| formula | space group | case | theory | remark | result | experiment |
|---|---|---|---|---|---|---|
| TaRuCoAl | P4mm, tetragonal | - | PET-OMat-S (machine-learned potential) | - | elastic stiffness coefficient c44 85.92 GPa; Hill-averaged Poisson ratio 0.317; polycrystalline longitudinal sound velocity 5.348 km/s; transverse elastic wave velocity in the polycrystal 2.766 km/s; Debye temperature ΘD from the average sound velocity 381.8 K | - |
| MgSnN2 | P3m1, trigonal | - | DFT (PBE) | doubtful | elastic stiffness coefficient c44 48.77 GPa; Hill-averaged Poisson ratio 0.287; polycrystalline longitudinal sound velocity 6.208 km/s; transverse elastic wave velocity in the polycrystal 3.393 km/s; Debye temperature ΘD from the average sound velocity 462.6 K | - |
| InGaAlN3 | P3m1, trigonal | - | PET-OMat-S (machine-learned potential) | - | elastic stiffness coefficient c44 72.23 GPa | - |
| FeCoB2 | I-4m2, tetragonal | - | SevenNet-l3i5 (machine-learned potential) | - | elastic stiffness coefficient c44 108.9 GPa | - |
| ZnGeN2 | R3m, rhombohedral | - | SevenNet-0+D3(BJ) (machine-learned potential) | - | elastic stiffness coefficient c44 57.73 GPa | - |
| Li2TaVO6 | R-3, rhombohedral | lattice fixed to that of Li2TaAsO6 | MACE-MPA-0+D3(BJ) (machine-learned potential) | - | elastic stiffness coefficient c44 114.5 GPa | - |
| HfSiC2 | P63mc | - | SevenNet-0 (machine-learned potential) | - | elastic stiffness coefficient c44 59.46 GPa; Hill-averaged Poisson ratio 0.341; polycrystalline longitudinal sound velocity 6.160 km/s; transverse elastic wave velocity in the polycrystal 3.023 km/s; Debye temperature ΘD from the average sound velocity 432.0 K | - |
| AlLaFe2O6 | R3, rhombohedral | - | PET-OMat-S (machine-learned potential) | - | elastic stiffness coefficient c44 53.22 GPa; Hill-averaged Poisson ratio 0.314; polycrystalline longitudinal sound velocity 6.708 km/s; transverse elastic wave velocity in the polycrystal 3.495 km/s; Debye temperature ΘD from the average sound velocity 516.5 K | - |
| MgZn4O5 | I-4m2 | - | SevenNet-0 (machine-learned potential) | - | elastic stiffness coefficient c44 64.17 GPa | - |
| Mg5HgS3Te3 | P3m1, trigonal | - | PET-MAD-S 1.6 (machine-learned potential) | - | elastic stiffness coefficient c44 13.17 GPa; Hill-averaged Poisson ratio 0.335; polycrystalline longitudinal sound velocity 4.089 km/s; transverse elastic wave velocity in the polycrystal 2.038 km/s; Debye temperature ΘD from the average sound velocity 223.1 K | - |
| Ta3MoSe6 | R3 | - | PET-OMAD-S (machine-learned potential) | - | elastic stiffness coefficient c44 111.3 GPa; Hill-averaged Poisson ratio 0.285; polycrystalline longitudinal sound velocity 4.665 km/s; transverse elastic wave velocity in the polycrystal 2.560 km/s; Debye temperature ΘD from the average sound velocity 315.7 K | - |
| NiAg | P-6m2, hexagonal | - | EAM (force field) | - | elastic stiffness coefficient c44 31.64 GPa; Hill-averaged Poisson ratio 0.369; polycrystalline longitudinal sound velocity 4.281 km/s; transverse elastic wave velocity in the polycrystal 1.952 km/s; Debye temperature ΘD from the average sound velocity 268.4 K | - |
| HfCrN2 | P-3m1 | - | PET-OMat-S (machine-learned potential) | - | elastic stiffness coefficient c44 116.7 GPa; Hill-averaged Poisson ratio 0.267; polycrystalline longitudinal sound velocity 6.205 km/s; transverse elastic wave velocity in the polycrystal 3.497 km/s; Debye temperature ΘD from the average sound velocity 525.9 K | - |
| InGa3Al2P6 | P3m1, trigonal | - | GFN1-xTB (tight binding) | - | elastic stiffness coefficient c44 30.59 GPa; Hill-averaged Poisson ratio 0.294; empirical-model Hv 5.113 GPa; polycrystalline longitudinal sound velocity 5.790 km/s; transverse elastic wave velocity in the polycrystal 3.128 km/s; Debye temperature ΘD from the average sound velocity 367.9 K | - |
| Hg3S2Te | P3m1, trigonal | - | DFT (PBEsol) | - | elastic stiffness coefficient c44 11.42 GPa; Hill-averaged Poisson ratio 0.378; polycrystalline longitudinal sound velocity 2.994 km/s; transverse elastic wave velocity in the polycrystal 1.327 km/s; Debye temperature ΘD from the average sound velocity 146.1 K | - |
| Sn3Ge2Si | P3m1 | - | MACE-MPA-0 (machine-learned potential) | - | elastic stiffness coefficient c44 19.49 GPa | - |
| In2AlP3 | P3m1, trigonal | - | PET-OMAD-S (machine-learned potential) | - | elastic stiffness coefficient c44 28.94 GPa; Hill-averaged Poisson ratio 0.296; empirical-model Hv 5.003 GPa; polycrystalline longitudinal sound velocity 5.293 km/s; transverse elastic wave velocity in the polycrystal 2.847 km/s; Debye temperature ΘD from the average sound velocity 329.6 K | - |
| alpha-quartz SiO2 | P3221 | - | DFT (LDA) | doubtful: the cell is unstable against strain in DFT | elastic stiffness coefficient c44 49.79 GPa | C44 = 58.26 GPa (α-quartz) |
| rhombohedral GeSe | R3m | - | DFT (PBEsol) | - | elastic stiffness coefficient c44 45.37 GPa; Hill-averaged Poisson ratio 0.215; polycrystalline longitudinal sound velocity 4.124 km/s; transverse elastic wave velocity in the polycrystal 2.485 km/s; Debye temperature ΘD from the average sound velocity 293.2 K | - |
| TaNbW2 | F-43m, cubic | - | DFT (PBEsol) | - | elastic stiffness coefficient c44 66.50 GPa; Hill-averaged Poisson ratio 0.360; polycrystalline longitudinal sound velocity 4.755 km/s; transverse elastic wave velocity in the polycrystal 2.222 km/s; Debye temperature ΘD from the average sound velocity 292.8 K | - |
| NiAgCu2 | R-3m, rhombohedral | - | MACE-MPA-0 (machine-learned potential) | - | elastic stiffness coefficient c44 39.37 GPa; Hill-averaged Poisson ratio 0.340; polycrystalline longitudinal sound velocity 4.466 km/s; transverse elastic wave velocity in the polycrystal 2.197 km/s; Debye temperature ΘD from the average sound velocity 309.5 K | - |
| anatase HfO2 | - | - | PET-OMAD-S (machine-learned potential) | - | elastic stiffness coefficient c44 5.02 GPa; Hill-averaged Poisson ratio 0.429; polycrystalline longitudinal sound velocity 5.189 km/s; transverse elastic wave velocity in the polycrystal 1.833 km/s; Debye temperature ΘD from the average sound velocity 258.6 K | HfO2 (P21/c): Debye temperature = 484 K (polycrystal, from elastic constants, from sonic-resonance elastic moduli); HfO2 (phase not stated): Poisson's ratio = 0.25 (bulk value) |
| K2CoNiF6 | P4/mmm | - | MACE-MPA-0 (machine-learned potential) | - | elastic stiffness coefficient c44 33.00 GPa; Hill-averaged Poisson ratio 0.266; polycrystalline longitudinal sound velocity 5.358 km/s; transverse elastic wave velocity in the polycrystal 3.026 km/s; Debye temperature ΘD from the average sound velocity 416.9 K | - |
| Pb2NI | R-3m, rhombohedral | - | PET-MAD-S 1.6 (machine-learned potential) | - | elastic stiffness coefficient c44 28.84 GPa; Hill-averaged Poisson ratio 0.334; polycrystalline longitudinal sound velocity 2.985 km/s; transverse elastic wave velocity in the polycrystal 1.491 km/s; Debye temperature ΘD from the average sound velocity 167.6 K | - |